Computed values

As measured, unstrained Al2O3 (R-3c) has a band gap of 8.8 eV. Al2O3 (space group R3m) (+3% biaxial strain in the (0001) plane) was studied in HSE06 hybrid DFT, where its calculated smallest direct gap equals 5.472 eV.
InAlPAs (space group P3m1) (at 2 GPa) was studied in PBEsol+D3, where its calculated smallest direct gap equals 1.248 eV.
BaV2O6 (space group C2/m) was studied in SCAN0, where its calculated smallest direct gap equals 5.462 eV.
Hg4Zn2S3Se3 (space group P3m1) (-2.25% equibiaxial strain in (0001)) was studied in revPBE0, where its calculated smallest direct gap equals 1.012 eV.